Calculated properties

| compound | space group | case | expt. | method | volume [Å³ per atom] |
|---|---|---|---|---|---|
| tetragonal Fe$_6$ZnGe | No. 123 | biaxially strained by +0.8% in the (001) plane | - | SevenNet-0 (machine-learned potential) | 12.3 |
| tetragonal MgZnGe$_2$As$_4$ | No. 82 | - | - | MACE-MPA-0 (machine-learned potential) | 24.6 |
| orthorhombic CsRbMgCdP$_2$ | No. 25 | - | - | r2SCAN+D4+SOC | 28.1 |
| tetragonal LaZn$_2$Al$_2$ | No. 139 | - | volume 20.29 Å³/atom (diffraction) | GGA-PBEsol | 19.3 |
| orthorhombic SnS | No. 62 | under an applied pressure of 4.5 GPa | SnS (Pnma) at ambient pressure: volume 24.31 Å³/atom (diffraction) | r2SCAN-L | 22.7 |
| FeGa2Si | P63/mmc | - | - | HISS | 12.9 |
| tetragonal Cr$_4$Mg | No. 87 | - | - | GGA-PBEsol | 12.3 |
| 2H-ScCuO$_2$ | No. 194 | under an applied pressure of 5 GPa | ScCuO2 (P63/mmc) at ambient pressure: volume 12.78 Å³/atom (11 K, diffraction) | mBEEF | 12.6 |
| 2H-TaSe$_2$ | No. 194 | - | volume 21.58 Å³/atom (diffraction) | HSE06+D3(BJ) | 20.7 |
| tetragonal CaSc$_2$Au$_3$ | No. 123 | - | - | rev-vdW-DF2 | 20.6 |
| tetragonal MoSiSb | No. 129 | - | - | GGA-PBEsol | 17.1 |
| tetragonal Zr$_2$TiCu | No. 123 | - | - | PET-OMat-S (machine-learned potential) | 18.8 |
| tetragonal RuPtCuAl$_3$ | No. 139 | - | - | TM | 13.2 |
| trigonal V$_2$Fe | No. 164 | under an applied pressure of 2.5 GPa | - | LDA | 11.3 |
| cubic TiCo$_2$Si | No. 225 | - | - | LDA | 11.1 |
| rhombohedral In$_6$AlAs$_7$ | No. 160 | - | - | PET-OMat-S (machine-learned potential) | 28.7 |
| tetragonal CdZnGa$_6$ | No. 123 | - | - | r²SCAN | 18.0 |
| tetragonal ScAg$_2$GaS$_4$ | No. 82 | - | - | MACE-MPA-0 (machine-learned potential) | 23.5 |
| monoclinic TiNb$_2$CN$_2$ | No. 8 | - | - | TM | 10.7 |
| tetragonal WPt$_2$Cu | No. 123 | biaxially strained by +1.5% in the (100) plane | - | TM | 14.5 |
| IrAgCu2 | P4/mmm | - | - | GGA-PBEsol | 13.4 |
| InGaSe2 | P3m1 | at 0.5 GPa | - | r2SCAN+D3(BJ) | 26.5 |
| Cu3Au3As2 | Fmmm | - | - | r²SCAN | 26.1 |
| tetragonal Mg$_2$ZnCdSe$_4$ | No. 82 | - | - | r²SCAN | 26.0 |